HISS run on zircon scandium vanadate, (1 1 0) face, 9.6 Å film finished: calculated energy band gap = 4.83 eV [experiment: bulk ScVO4 (I41/amd): optical gap = 3.49 eV (77 K, lowest band of the luminescence excitation spectrum)]
r2SCAN meta-GGA run on CaFeGe2O6 (space group C2/c), (0 0 1) face, 5.2 Å film finished: calculated energy band gap = 1.48 eV
HSE06 hybrid DFT run on ordered Hg0.5Zn0.5Se (space group I-42d), (1 1 0) face, 8.3 Å film finished: calculated energy band gap = 1.92 eV
rev-vdW-DF2 run on ordered Hf0.5Ti0.5Pd2Al (space group P-6m2) finished: calculated energy band gap = 0.00 eV
r2SCAN meta-GGA run on Li2NiCu9 (space group P-3m1) finished: calculated energy band gap = 0.00 eV
r2SCAN meta-GGA run on ordered CdS0.5Se0.5 (space group I4_1/amd) finished: calculated energy band gap = 0.27 eV
HSE06 hybrid DFT run on MgCuP (space group P4/nmm), (0 0 1) face, 6.1 Å film finished: calculated energy band gap = 0.85 eV
HSE06 hybrid DFT run on ordered Hf0.5Ti0.5S2 (space group P2_1) finished: calculated energy band gap = 1.12 eV